Simulation summary

* AgHg2InSe2S2 [Cm]: PET-MAD-S 1.6 (machine-learned potential) lowest ω_opt(Γ) (< 0 if imaginary) 11.36 1/cm
* Ni3Ga [Pm-3m]: r2SCAN electronic DOS in a window of about ±0.4 eV centered on the Fermi energy 0.656 states/eV per atom, electron spin polarization in an energy window around E_F -51.67 %, maximum zone-centre vibrational frequency of the computational cell 289.4 1/cm, highest spin moment of any atom 0.358 Bohr magnetons
* Mo2RuNi [I4/mmm]: MACE-MPA-0 (machine-learned potential) cell volume per atom 14.1 A^3/atom
* MnPd2In [Fm-3m]: LAK magnetic moment per atom 1.09 μ_B/atom
* ZnGa2GeO6 [P-3m1]: rVV10 G_Hill 42.81 GPa, Young's modulus E in the Hill approximation 110.1 GPa, stiffness matrix element C11 234.4 GPa, stiffness matrix element C12 106.3 GPa, stiffness matrix element C13 40.81 GPa, stiffness matrix element C33 76.97 GPa
* Cs₂PbCl₃I [I4mm]: r2SCAN m_e* 0.35 m_e
* TaTe₄ [P4/mcc], shear strain of +2.25% between the [110] and [001] directions: r2SCAN lowest ω_opt(Γ) (< 0 if imaginary) 47.60 1/cm
* LaGe₂TaO₈ [I-4m2]: SCAN calculated minimum direct band gap 3.529 eV
* TiVNi₂Si₄ [P4/mmm]: LDA (VWN) magnetic moment per atom 0.07 μ_B/atom
* L10 PtMn, -1.6% strain applied along the [001] axis: PBEsol+DMFT largest lasting magnetic moment of any d shell in the paramagnetic regime 3.938 Bohr magnetons, largest unscreened (instantaneous) d-shell local moment 4.041 Bohr magnetons
* Ba₂Cu [Amm2]: r2SCAN ρ 4.324 g/cm^3, mean NN distance 3.348 Å, unit cell dimension a 5.031 Å, lattice parameter b 4.240 Å, c-axis length 12.18 Å, average distance from the Cu site to its 7 nearest neighbors 3.359 Å
* Ba₃NiO₄ [R-3c], -2.4% strain applied along the [11-20] axis: HSEsol highest spin moment of any atom 1.473 Bohr magnetons, strain energy 3.919 meV atom⁻¹, applied uniaxial stress (σ > 0 for tension) -3.041 GPa
* PbZnSeTe [R3m]: PBEsol harmonic mean of the directional hole effective masses 0.336 m_e
* LiBa₄B₃N₆ [Im-3m]: SOGGA11-X calculated minimum direct band gap 5.594 eV
* Ba₂BN₂I [R-3m]: LDA cell volume per atom 25.5 A^3/atom
* AlAgSeS [P3m1]: SevenNet-0 (machine-learned potential) (remark: without LO-TO splitting) highest-frequency Γ mode without LO–TO splitting 404 1/cm
* RbSnInCl₆ [P312]: PET-MAD-S 1.6 (machine-learned potential) stiffness matrix element C11 24.30 GPa, stiffness matrix element C12 23.57 GPa, stiffness matrix element C13 10.46 GPa, stiffness matrix element C33 10.63 GPa, stiffness matrix element C44 6.75 GPa
* MgZn₄S₃Se₂ [R3m], +3.6% strain applied along the [1-100] axis: OFR2 strain energy 5.675 meV atom⁻¹, applied uniaxial stress (σ > 0 for tension) 2.834 GPa
* CaAgCuSi₂ [I-4m2], pressure: 3 GPa: r2SCAN relative change in volume ΔV/V_0 -3.035 %
* NaBC [P-6m2]: LDA (remark: without LO-TO splitting) highest-frequency Γ mode without LO–TO splitting 1117 1/cm
* Hg₃Cd₃S₅Se [P3m1]: PBEsol stiffness matrix element C44 13.73 GPa, ν (Hill average) 0.376, isotropic aggregate V_P 3.538 km/s, transverse wave speed c_T in a polycrystalline solid 1.577 km/s, Θ_D (elastic) 179.8 K
* MgSiO₃ post-perovskite [Cmcm]: r2SCAN+D4 (remark: without LO-TO splitting) highest-frequency Γ mode without LO–TO splitting 835 1/cm [measured: MgSiO3 (R-3): highest zone-centre phonon 802 cm⁻¹ (powder, 293 K, Raman spectroscopy)]
* Sb₂Te₃ [Fdd2]: PBEsol (remark: doubtful: the gap is so narrow that the bands may be inverted) m_e* 0.13 m_e
* Pb2MgS2Se [I4/mmm]: HSE06 calculated bandgap 1.59 eV
* FeCoNi₂ [P4/mmm], +2% equibiaxial strain in (001): MEAM (force field) strain energy 7.897 meV atom⁻¹, average in-plane stress (tensile positive) 5.437 GPa
* ZrOHI [R-3m], lattice fixed to that of ThOHI: B1WC calculated bandgap 3.48 eV
* CaZrIr₂ [P4/mmm]: SOGGA (remark: doubtful) electronic DOS in a window of about ±0.2 eV centered on the Fermi energy 0.374 states/eV per atom, ⟨v_F⟩ 5.454 10⁵ m/s
* AlB2-type HfB₂: LDA calculated bandgap 0.00 eV [measured: band gap 0 eV (a metal, no gap)]
* BaPtCuZn [R3m]: HSEsol calculated bandgap 0.00 eV
* BiSbSSe2 [P3m1]: r2SCAN+D3(BJ) E_f -0.38 eV atom⁻¹
* NiTa₂S₂O₄ [Cm]: r2SCAN magnetic moment per atom 0.22 μ_B/atom
* Fr₂Rb₄I₅Br [C2/m]: r2SCAN E_f -1.87 eV atom⁻¹